According to hybrid DFT (HSE06), YTaAs (I4/mmm) (+2.25% biaxial strain in the (001) plane, other dimensions held) has a lowest zone-center optical phonon frequency (negative if imaginary) of 115.4 cm⁻¹.
At the rVV10 level, InGaSe2I2 (Cm) (-1.5% biaxial strain in the (010) plane) shows a cell volume per atom of 32.7 Å³/atom.
At the DFT-PBEsol level, SnGe₂SiO₈ (P2/m) shows an incompressibility of 231 GPa.
At the HSEsol level, Cd₅Mn₃Se₄Te₄ (R3m) (remark: not the ground state) shows a maximum local spin moment of 4.614 Bohr magnetons.
According to SevenNet-l3i5 (machine-learned potential), Tl3TeBr (C2/m) (-1.5% biaxial strain in the (100) plane) has a strain energy E_s of 0.831 meV atom⁻¹ and an average in-plane stress (σ_xx + σ_yy)/2 (tensile > 0) of -0.231 GPa.
At the hybrid DFT (HSE06) level, ZnPbHg2SeTe3 (Pmm2) shows a formation enthalpy of -0.33 eV atom⁻¹.
At the AM05 level, Sn₄GeSe₆ (C2/m) shows a density of states within about 0.4 eV of the Fermi energy of 0.405 states/eV per atom.
At the r2SCAN-L level, Sc₄InGaC₂ (P6̄m2) shows a formation enthalpy of -0.66 eV atom⁻¹.
According to DFT-PBEsol, Ta₄AlSi (I422) has an intrinsic resistivity at 300 K of 40.2 μΩ-cm.
At the SevenNet-0 (machine-learned potential) level, Ga₂Al₃P₄As (Imm2) shows an incompressibility of 77 GPa.
According to DFT (r2SCAN), delafossite PdCoO2 (R-3m) (+1.2% shear strain between [11-20] and [1-100]) has an electron-phonon coupling constant λ of 0.061 and a conduction-electron mean free path at 300 K of 49.26 nm.
According to GAM, Sc₂O₃ (C2/m) has a cell volume per atom of 12.5 Å³/atom. In the lab, Sc2O3 (Ia-3) shows a volume of 11.92 Å³/atom (diffraction).
According to TM, MgTlBi (F4̄3m) has a formation enthalpy of -0.06 eV atom⁻¹.
According to SG4, BaSr₂SiO₅ (Fmmm) has an average ε_∞ of 3.657 and a zero-frequency electronic refractive index (directional average) of 1.912.
At the DFT (r2SCAN) level, Hf4N3O (Cmmm) shows a theoretical E_gap of 0.00 eV.
At the HSE12s level, LaMo₂Ga₂C (P4/mmm) (in the LaMo₂Si₂C lattice) shows a density of states within about 0.2 eV of the Fermi energy of 0.358 states/eV per atom.